Cs2PaF7 (C2/c) by r2SCAN => net spin moment 0.00 μB per atom
Cs$_{2}$P$_{5}$Rh$_{3}$Ru$_{3}$ (Imm2) by r2SCAN+rVV10 => calculated density 6.52 g cm⁻³, ΔE vs. competing phases 61 meV/atom, energy of cohesion 5.11 eV/atom, DOS at E$_{F}$ 0.44 per eV per atom
C$_{5}$Hf$_{6}$Hg$_{4}$ (R$\bar{3}$m) by r2SCAN => formation enthalpy -0.77 eV/atom
Cu$_{4}$RbS$_{4}$(10$\bar{1}$3) (P$\bar{3}$m1) by PBE => specific surface energy 0.23 J/m2
Fe$_{5}$GaSi$_{4}$ (R$\bar{3}$m) by r2SCAN => formation enthalpy -0.20 eV/atom
CsCl-type TlY(110) by PBE => specific surface energy 0.76 J/m2
trirutile O$_{6}$Sb$_{2}$Zn, start: r²SCAN by G₀W₀@r2SCAN => minimum direct band gap E$_{g}$ (G0W0 on r2SCAN) 3.31 eV, lowest direct bandgap relative to the fundamental bandgap (one-shot GW from r2SCAN) 0.00 eV [lab value: band gap = 3.31 eV (single crystal, 295 K, UV-vis absorption edge)]
BiTe$_{2}$Tl(0001) (R$\bar{3}$m), same facet, different termination by r2SCAN => specific surface energy 0.30 J/m2
Cl$_{2}$O$_{3}$Si$_{2}$ (P321) by BEEF-vdW => calculated density 1.73 g cm⁻³
B$_{2}$CLaPt$_{2}$ (I4/mmm) by r2SCAN => average volume per atom 13.5 Å³/atom
MgTe–ZnTe alloy (40% ZnTe) with Li and Al doping concentrations of 10^20.6 and 10^20.5 cm⁻³, respectively, grown at 1000 °C with anion share 1 by HSE (33% exact exchange) defect and phase energies in mass action => log₁₀ solid solubility (cm⁻³) 21.01, thermodynamic supersaturation -0.112 eV
MoSe2: monolayer MoSe2 with 1 F, 1 Mo and 1 O added, and 1 Se removed, structure 8ea8a0 by PBEsol => E − E$_{initial}$ -0.47 eV